## WRu3CoSi5 in P4mm, +1.2% biaxial strain in the (001) plane
DFT (LDA) results
theoretical band gap: 0.00 eV

## KNaSrCaI6 in R3
DFT (PBEsol) results
theoretical E_g^dir: 3.923 eV

## NiPbF6 in R-3
DFT (PBEsol) results
formation energy per atom: -1.83 eV per atom

## MnNi2InN in P4/mmm
hybrid DFT (HSE06) results
magnetic moment per atom: 0.66 μB per atom

## CuPS3 in P42/mnm, at 2 gigapascals
DFT (LDA) results
hole effective mass (harmonic mean over directions): 1.143 m0

## AlGaPSb in Pm
PBE0 results
theoretical band gap: 1.29 eV

## W3VSe8 in P-6m2, (10-10)-plane biaxial strain: +1.6%
HSE06+D3(BJ) results
magnetic moment per atom: 0.08 μB per atom

## MgSc2S4 in R-3m, at the lattice parameters of MgAl2S4
r2SCAN+D3(BJ) results
theoretical band gap: 1.71 eV
expt.: unstrained MgSc2S4 (Fd-3m): band gap 3.0 eV (powder, 300 K, optical)

## L12 Mn3Ge in Pm-3m
DFT (LDA) results
magnetic moment per atom: 1.16 μB per atom
expt.: Mn3Ge (D0_22, I4/mmm): saturation moment per atom 0.23 μB (298 K, composition Mn3.4Ge)

## Mg5Ag6Cd in Immm
DFT (r2SCAN) results
bulk modulus: 74 GPa

## CrAl2 in Pnma, no spin
DFT (r2SCAN) results
electronic density of states near the Fermi level (within about 0.4 eV): 0.654 states/eV per atom
E − E(FM start): 342.0 meV per Cr atom

## CaMgZn2Se4 in Amm2
DFT (r2SCAN) results
volume per atom: 27.8 Å^3/atom

## Fe6AlGe2 in P-62m
AM05 results
magnetic moment per atom: 1.35 μB per atom

## Re3Si in Fm-3m, at the lattice parameters of Ti3Si
HSEsol results
remark: doubtful
average v_F: 4.081 10⁵ m/s

## CuScO2 in Fdd2
DFT (PBEsol) results
formation energy per atom: -2.17 eV per atom

## ScPt5Sb in P4/mmm, +3.6% uniaxial strain along [100]
HISS+SOC results
theoretical band gap: 0.00 eV

## Cr5Ir in P4/mmm, -1% biaxial strain in the (100) plane
PET-OMat-S (machine-learned potential) results
energy difference ΔE with respect to the unstrained lattice: 3.155 meV/atom
half-trace of the in-plane stress tensor (compression negative): -4.217 GPa

## TiVCSi in P-3m1, -1.6% strain applied along the [0001] axis
DFT (r2SCAN) results
theoretical band gap: 0.00 eV

## V3Mo2Cr4 in P-3m1, at 20 gigapascals
DFT (LDA) results
electronic density of states near the Fermi level (within about 0.2 eV): 0.558 states/eV per atom

## Cu2ZrSe2Te in Imm2
r2SCAN+rVV10 results
remark: doubtful
electron effective mass: 1.07 m0

## HfZrTaO6 in I4mm
MACE-MPA-0 (machine-learned potential) results
remark: without LO-TO splitting
top zone-centre optical mode: 617 cm⁻¹

## SrIr2SiGe in I4mm
hybrid DFT (HSE06) results
volume per atom: 18.2 Å^3/atom

## CaLaY2Te4 in P2/m, +0.8% strain applied along the [001] axis
DFT (r2SCAN) results
unit cell dimension a: 7.686 angstrom
b lattice parameter: 4.418 angstrom
lattice parameter c: 7.790 angstrom
ρ_calc: 5.763 g cm⁻³
average nearest-neighbor distance: 3.115 angstrom
d_min(Y–first shell): 3.078 angstrom

## KTlPb2Br6 in R3
hybrid DFT (HSE06) results
unit cell dimension a: 8.090 angstrom
lattice parameter c: 20.77 angstrom
ρ_calc: 4.813 g cm⁻³
average nearest-neighbor distance: 3.097 angstrom

## Na3Sc3Ga2N6 in P-6, (0001)-plane biaxial strain: +1.6%
DFT (PBEsol) results
volume per atom: 13.5 Å^3/atom

## FeMnPt3Ni in P4mm, at 4 GPa
DFT (PBEsol) results
remark: not the ground state
magnetic moment per atom: 1.01 μB per atom

## Ca2Au5Al2 in P4/mmm
SG4 results
volume per atom: 19.8 Å^3/atom

## UCo5Si3 in P4/mmm
DFT (PBEsol) results
lowest Γ-point phonon frequency excluding acoustic modes (imaginary reported as negative): 102.7 cm⁻¹

## ScPt6Ag in P4/mmm, (001)-plane biaxial strain: +0.8%
hybrid DFT (HSE06) results
volume per atom: 15.7 Å^3/atom

## CaNiO2 in Pmmn, at 2 gigapascals
DFT (r2SCAN) results
magnetic moment per atom: 0.50 μB per atom

## FeRh2S4 in P-1, +2% strain applied along the [001] axis
DFT (PBEsol) results
longest center-to-vertex distance in the S coordination polyhedron: 2.483 angstrom
average Poisson strain: -0.480 %

## AgZn2AlTe4 in I-42m
r2SCAN+rVV10 results
formation energy per atom: -0.46 eV per atom